## MoSn2 (P6222), (0001) biaxial strain, ε = +1.6%
r2SCAN results
energy relative to the unstrained structure: 7.306 meV/atom
mean in-plane stress (negative in compression): 3.636 GPa

## MoSeTe, ultrathin sheet, biaxial in-plane strain ε = +1.2%
PBE results
IP: 5.07 eV

## KBiHf2O6 (Fm-3m)
r2SCAN results
theoretical VBM–CBM gap: 1.17 eV

## rock salt SnS (Fm-3m)
PBEsol results
calculated density: 5.281 g/cm^3
average nearest-neighbor distance: 2.873 Å
unit-cell parameter a: 5.745 Å
avg. NN distance at the Sn site (6 neighbors): 2.873 Å
experiment: a = 5.8 Å (NaCl type, 298 K); SnS (herzenbergite, Pnma): density 5.197 g/cm³ (calculated from X-ray cell)

## Hf2Pt2S7Se (Cm)
PET-MAD-S 1.6 (machine-learned potential) results
volume per atom: 21.9 Å3/atom

## 1T-SnSe2 (P-3m1), uniaxially strained by +0.5% along [11-20]
PBE+D3(BJ) results
lowest optical phonon frequency at Γ (imaginary shown as negative): 123.4 cm-1

## Cs2CuGaI6 (Fm-3m)
PBE results
E_f: -0.89 eV per atom

## Ni2NH (P-4m2), at 8 gigapascals
PBEsol results
volume per atom: 7.7 Å3/atom

## NbMoRu2 (P4/mmm), (100) biaxial strain, ε = +0.75%
PBEsol results
theoretical VBM–CBM gap: 0.00 eV

## Zn2SSe (P3m1)
r2SCAN results
volume per atom: 21.0 Å3/atom

## monoclinic Cr3Te4, (010) biaxial strain, ε = -3%
PET-OMat-S (machine-learned potential) results
energy relative to the unstrained structure: 11.47 meV/atom
mean in-plane stress (negative in compression): -2.546 GPa

## tungstenite (WS2) (P63/mmc), uniaxially strained by -0.75% along [11-20]
r2SCAN+D3(BJ) results
mean transverse strain ε_trans: 0.137 %

## Pb2BiTaO6 (Fm-3m)
PBE results
E_f: -1.64 eV per atom

## Ba2AgSb (Fm-3m), (110) biaxial strain, ε = -1%
PBE results
lowest optical phonon frequency at Γ (imaginary shown as negative): 53.80 cm-1

## rock salt ScN (Fm-3m)
r2SCAN results
remark: without LO-TO splitting
top zone-centre optical mode: 305 cm-1
experiment: ScN (Fm-3m): highest zone-centre phonon 340.7 cm⁻¹ (film, spectroscopic ellipsometry)

## PtNi2PdGe2Si2 (Pm)
PET-OMat-S (machine-learned potential) results
lowest optical phonon frequency at Γ (imaginary shown as negative): 95.62 cm-1

## Zn3SeTe2 (I-4m2)
PBEsol results
remark: doubtful
static ε_r: 11.4

## HfZr2O6 (P-3m1)
PBE results
remark: doubtful: it includes the strain energy of another functional's geometry
E_f: -3.38 eV per atom

## Li2NaBi (Fm-3m)
LDA results
calculated density: 5.194 g/cm^3
average nearest-neighbor distance: 2.944 Å
unit-cell parameter a: 6.800 Å
avg. NN distance at the Na site (8 neighbors): 2.944 Å

## NaTaN2 (R-3m), +3% biaxial strain in the (0001) plane
PET-OMat-S+D3(BJ) (machine-learned potential) results
volume per atom: 12.3 Å3/atom

## Mg2SnSiN4 (C2), (001) biaxial strain, ε = +3.6%
r2SCAN results
volume per atom: 12.6 Å3/atom

## Sn2Si3Ge5 (Imm2)
GFN1-xTB (tight binding) results
G_H: 32.20 GPa
polycrystalline Young's modulus (Hill): 84.27 GPa
ν_H: 0.308
Vickers hardness (empirical model): 4.863 GPa
polycrystalline P-wave velocity: 5.027 km/s
v_t (polycrystal): 2.646 km/s

## Hg2SeTe (R3m)
PBEsol results
volume per atom: 31.6 Å3/atom

## GaAlP2 (Cm), +3% biaxial strain in (010), no Poisson relaxation
GFN1-xTB (tight binding) results
energy relative to the unstrained structure: 19.27 meV/atom
mean in-plane stress (negative in compression): 4.387 GPa